Ce6Pd6P17 (I-43m): calculated and measured properties

Volume: measured: 19.05 Å³/atom (diffraction) | calculated: DFT (r2SCAN) 19.42 Å³/atom